With DFT (r2SCAN), we obtain for the V-Ru-Pd compound V3RuPd4 (space group Pmmm) a ρ of 9.91 g/cm^3, a ΔE vs. competing phases of 70 meV per atom, an E_coh of 4.84 eV atom⁻¹ and an electronic DOS g(EF) of 0.75 per eV per atom. With r2SCAN+rVV10, we obtain for In3AlSb2As2 (space group C2) a net spin moment of 0.00 μ_B/atom. Calculations on scandium tungsten carbide (ScWC2) (space group Fd-3m) (pH: 0) with a Pourbaix diagram (r2SCAN, with tabulated energies of ions and oxides) yield a thermodynamic driving force for aqueous decomposition at pH 0 and a potential of 0 V of 1.57 eV atom⁻¹, a mole fraction of constituent elements other than O and H leached or evolved as gas at 0 V, pH 0 of 75 % and a volume of O-bearing solid corrosion products normalized to the volume of material consumed (pH 0, 0 V) of 1.1. Calculations on hexagonal YGaO3 (space group P63cm) with DFT (r2SCAN) yield a B0 of 174 GPa. Calculations on Zn23Cr7TiSnN32 (space group Cm) with DFT (r2SCAN) yield a formation enthalpy of -0.29 eV atom⁻¹. Calculations on silver bismuth technetium fluoride (Ag20Bi3TcF32) (space group I-4) with DFT (r2SCAN) yield a formation enthalpy of -1.54 eV atom⁻¹. With DFT (r2SCAN), we obtain for the (01-18) surface plane of Cd3(CO3)2 (space group R-3c) (remark: perhaps lowered by a distortion) a surface formation energy of 0.17 J/m^2. With the study of adsorption in HSE06 (starting from r2SCAN's structures), we obtain for the (010) surface plane of scandium gallium arsenide (Sc2GaAs) (space group Cmcm) an O adsorption energy (HSE06) of 0.15 eV. Calculations on the (130) surface plane of magnesium manganese oxide (Mg6MnO8) (space group Cmcm) with DFT (r2SCAN) yield a surface formation energy of 1.50 J/m^2. With RPBE, we obtain for the (11-21) surface of SrPtSn (space group P-62m) (slab: large) (remark: relaxed again to a volume 9% larger than its try's) a RPBE adsorption energy of H of -0.19 eV, a RPBE Ead(CH3) of 0.80 eV and an E_ads(H) − E_ads(CH3) (RPBE) of -0.99 eV. Calculations on Be7Si7B2As16 (space group P-4) with hybrid DFT (HSE06) yield a net spin moment of 0.00 μ_B/atom. With DFT (r2SCAN), we obtain for the (101) surface plane of BaLaMgWO5N (space group P1) a surface formation energy of 1.28 J/m^2. Calculations on vanadium osmium boride (V15OsB16) (space group Pm) with DFT (r2SCAN) yield a ρ of 6.48 g/cm^3, a ΔE vs. competing phases of 18 meV per atom, an E_coh of 6.40 eV atom⁻¹ and an electronic DOS g(EF) of 0.31 per eV per atom. Calculations on SrPt4P6 (space group C2/c) with hybrid DFT (HSE06) yield a computed Eg^dir of 0.96 eV and a computed band gap with SOC of 0.84 eV. With DFT (r2SCAN), we obtain for CsCuZrSe2S (space group Cmcm) a computed electronic band gap of 0.65 eV. Calculations on BaLaAlO4 (space group Pnma) with hybrid DFT (HSE06) yield a volume of 13.6 Å³/atom. With DFT (r2SCAN), we obtain for the (0001) surface of GaTi2CO2 (space group R-3m) (remark: on the Ga side of (0001), next to Ga) a dissociative adsorption barrier of gas-phase H2 (r2SCAN) of 1.29 eV, a transition-state energy ETS for dissociative adsorption of H2 (r²SCAN) of 1.29 eV and an EFS(H2 dissociation, adjacent fragments, r²SCAN) of 1.12 eV. Calculations on NaY2Al7C7 (space group R3m) with DFT (r2SCAN) yield a net spin moment of 0.00 μ_B/atom. With hybrid DFT (HSE06), we obtain for C6H5O3N (space group P21) a computed electronic band gap of 3.70 eV. Measurements on Al2O3 (α, R-3c) find a formation enthalpy of -1675 kJ/mol (298 K). With DFT-PBEsol, we obtain for bixbyite Al2O3 (space group Ia-3) a formation enthalpy of -3.06 eV atom⁻¹. With hybrid DFT (HSE06), we obtain for lanthanum yttrium silver fluoride (LaY2Ag3F12) (space group P-6) a computed Eg^dir of 4.75 eV and a computed band gap with SOC of 4.56 eV. Calculations on 2H-VSe2 with hybrid DFT (HSE06) yield a computed Eg^dir of 0.89 eV. With hybrid DFT (HSE06), we obtain for rubidium indium oxide (RbInO2) (space group C2/c) a computed Eg^dir of 3.37 eV. Calculations on neodymium iridium oxide (Nd2Ir2O7) (space group Cmc21) with DFT (r2SCAN) yield a ρ of 9.26 g/cm^3, a ΔE vs. competing phases of 147 meV per atom and an electronic DOS g(EF) of 0.31 per eV per atom.